Computed values

Crystal  Space group  System  Theory  Remark  Result  experimental value
Sb2SeTe2  -  two-dimensional structure, biaxial in-plane strain ε = +1.2%  HSE06@PBE  -  theoretical E_g (direct) 1.167 eV  -
Pt3NiGeSi3  Pm  uniaxial ε_[001] = +3%, ε_⊥ = 0  DFT (LDA)  -  theoretical E_gap 0.0 eV  -
Sn2SSe3  P-3m1  under biaxial strain of +1% in the (0001) plane  PBE+D3(BJ)  -  m_h* (harmonic average over directions) 0.549 m0; strain energy per atom 1.763 meV atom⁻¹; mean in-plane stress σ_∥ (positive = tensile) 1.137 GPa  -
NbTaSi2  P4/mmm  -  DFT-PBE  -  volumetric mass density 8.021 g/cc; mean nearest-neighbour (NN) spacing 2.574 Å; a-axis lattice constant 3.640 Å; c 5.155 Å; mean Si-site bond distance (CN = 6) 2.575 Å  -
Ru2Rh3Co3  P3m1  under biaxial strain of +3% in the (0001) plane  DFT-PBE  -  DOS near E_F (about ±0.2 eV) 1.266 states/eV per atom; spin polarization near the Fermi level -25.02 %; largest local spin magnetic moment μ_spin 1.910 Bohr magnetons  -
RuS2  P-3m1  -  DFT (LDA)  -  magnetization M 0.0 Bohr magnetons per atom  -
Zr3Sn3N8  R3  -  DFT (r2SCAN)  -  effective mass of electrons 0.30 m0  -
ScGe2NbO8  I-4  uniaxially strained by +1% along [001]  DFT-PBE  doubtful  effective mass of electrons 2.01 m0  -
HfZrNi2Sn2  R3m  +2% uniaxial strain along [0001]  GW (G0W0 from PBE)  -  theoretical E_g (direct) 1.095 eV  -
HgZn3Se2Te2  P3m1  under biaxial strain of -1.5% in the (0001) plane  HSE06+D3(BJ)  -  theoretical E_gap 0.3 eV  -
antiperovskite MgCo3C  -  -  PET-OMat-S (machine-learned potential)  -  average volume per atom 11 Å³/atom  -
K2Sn2CS  P3m1  +6.75% shear strain between [1-100] and [0001]  DFT-PBEsol  -  DOS near E_F (about ±0.2 eV) 0.724 states/eV per atom  -
Ta5W2C7  R-3m  uniaxially strained by +2% along [1-100]  DFT (r2SCAN)  -  average volume per atom 11 Å³/atom  -
AlGaP2  P3m1  under biaxial strain of -1% in the (0001) plane  GFN1-xTB (tight binding)  -  strain energy per atom 2.160 meV atom⁻¹; mean in-plane stress σ_∥ (positive = tensile) -1.609 GPa  -
NaLiI2O6  Pc  -  DFT-PBEsol  -  theoretical E_gap 2.3 eV  -
BaSn3O4  -  sheet, on the lattice of PbSn3O4  hybrid DFT (HSE06)  -  theoretical E_gap 2.3 eV  -
SnSSe  -  two-dimensional structure  HSEsol  doubtful  electron affinity 5.6 eV  -
In4GaAlN6  Cm  uniaxially strained by +1% along [001]  DFT-PBEsol  -  average volume per atom 14 Å³/atom  -
Pt4SeS7  -  two-dimensional structure, biaxial in-plane strain ε = +1%  DFT (r2SCAN)  doubtful  electron affinity 4.7 eV  -
WS2  P63/mmc  -1.5% uniaxial strain along [1-100]  GFN1-xTB (tight binding)  -  average volume per atom 17 Å³/atom  unstrained WS2 (P63/mmc): volume = 17.68 Å³/atom (diffraction)
WSiO4  P-421m  -  DFT-PBE  -  softest optical mode frequency at q = 0 (negative if unstable) -144.2 cm-1  -
ZrSeTe  P-6m2  +2% uniaxial strain along [11-20]  PBE+D3(BJ)  -  a-axis lattice constant 3.715 Å; c 13.19 Å; volumetric mass density 6.157 g/cc; mean nearest-neighbour (NN) spacing 2.794 Å; min. Se–1NN distance 2.714 Å; longest Se–neighbour distance in the first coordination sphere 2.735 Å  -
KLiNb2O6  C2  +2.4% biaxial strain in the (001) plane, other dimensions held  DFT-PBEsol  doubtful  m_h* (harmonic average over directions) 1.951 m0  -
Mo3Cr3Sn2  R32  -  PET-OMat-S (machine-learned potential)  -  E_form 0.2 eV atom⁻¹  -
α-cesium lead iodide  Pm-3m  pressure: 0.5 GPa  DFT-PBEsol  without LO-TO splitting  maximum zone-center phonon frequency (no LO-TO splitting) 88 cm-1  -
ScHf5  P-62m  pressure: 3 GPa  DFT (LDA)  -  DOS near E_F (about ±0.2 eV) 0.652 states/eV per atom  -
GeTiO2Te  I4mm  -  DFT-PBE  doubtful: it includes the strain energy of another functional's geometry  E_form -1.5 eV atom⁻¹  -
Co3Pt2Ni3  P-4m2  -  EAM (force field)  -  G_H 60.56 GPa; polycrystalline Young's modulus (Hill) 165.0 GPa; stiffness matrix element C11 242.3 GPa; stiffness matrix element C12 179.2 GPa; stiffness matrix element C13 179.1 GPa; stiffness matrix element C33 241.9 GPa  -
Ni2GeSi  P21/m  under biaxial strain of +0.8% in the (100) plane  DFT-PBEsol  -  average volume per atom 13 Å³/atom  -
CLYC (CLYC)  -  pressure: 1.5 GPa  DFT-PBE  -  average volume per atom 28 Å³/atom  Cs2LiYCl6 (Fm-3m) at ambient pressure: volume = 28.82 Å³/atom (diffraction)
tetragonal double perovskite Sr2IrCoO6  -  -  revTPSS  -  magnetization M 0.6 Bohr magnetons per atom  -
β-germanium nitride  P63/m  -3.6% biaxial strain parallel to (0001), zero out-of-plane strain  HSE06@PBE  -  theoretical E_g (direct) 4.406 eV  -